Simulation summary

compound & space group & system & lab value & theory & remark & highest phonon wavenumber at q = 0 (without LO–TO splitting) [1/cm] \\
\hline
CdO$_3$Zn$_2$ & No. 186 & +2.4% uniaxial strain along [0001], other dimensions held & - & DFT-r2SCAN & without LO-TO splitting & 564 \\
Y2Sc2Al3N7 & R-3m & - & - & PET-MAD-S 1.6 (machine-learned potential) & without LO-TO splitting & 723 \\
BaGeSi & No. 160 & - & - & PET-OMAD-S (machine-learned potential) & without LO-TO splitting & 291 \\
Ir8GeSi7 & R3 & - & - & SevenNet-l3i5 (machine-learned potential) & without LO-TO splitting & 379 \\
CuPt-ordered AsIn$_2$P & No. 160 & -1% biaxial strain in the (0001) plane & - & GFN1-xTB (tight binding) & without LO-TO splitting & 334 \\
trigonal Te & No. 154 & - & highest zone-centre phonon 140 cm⁻¹ (trigonal, 300 K, Raman scattering) & PET-OMat-S (machine-learned potential) & without LO-TO splitting & 134 \\
CGe$_3$Si$_3$Ta & No. 8 & - & - & PET-MAD-S 1.6 (machine-learned potential) & without LO-TO splitting & 690 \\
AlPtRuTi & No. 99 & - & - & DFT-PBEsol & without LO-TO splitting & 390 \\
NbS$_2$ & No. 164 & - & NbS2 (3-layer polytype, R3m): highest zone-centre phonon 450 cm⁻¹ (Raman spectroscopy) & r²SCAN+rVV10 & without LO-TO splitting & 400 \\
GePt & No. 216 & - & - & DFT-PBEsol & without LO-TO splitting & 233 \\
FeSi-type RuSi & - & - & - & DFT-PBE & without LO-TO splitting & 437 \\
NTi & - & at 3 GPa & - & DFT-PBEsol & without LO-TO splitting & 548 \\
ilmenite-type LiNbO3 & R-3 & at 12 GPa & LiNbO3 (R-3) at ambient pressure: highest zone-centre phonon 738 cm⁻¹ (powder, Raman scattering) & DFT-PBEsol & without LO-TO splitting & 800 \\
Al$_5$B$_3$N$_8$ & No. 6 & - & - & DFT-PBEsol & without LO-TO splitting & 986 \\
nitratine (NaNO3) & R-3c & at 1.5 GPa & NaNO3 (R-3c): highest zone-centre phonon 1384 cm⁻¹ (powder, film, micro-Raman) & DFT-PBE & without LO-TO splitting & 1381 \\
V2N & P-3m1 & - & - & PET-OMat-S (machine-learned potential) & without LO-TO splitting & 611 \\